DFT results

tetragonal ordered LiCl0.8Br0.2 [I4/mmm, #139], at 12 GPa by PBEsol (remark: without LO-TO splitting) -> highest phonon wavenumber at q = 0 (without LO–TO splitting) 460 cm⁻¹; vs lab value: LiCl0.8Br0.2 (alloy, Fm-3m): highest zone-centre phonon = 189 cm⁻¹ (film, 295 K, far-infrared transmission minimum)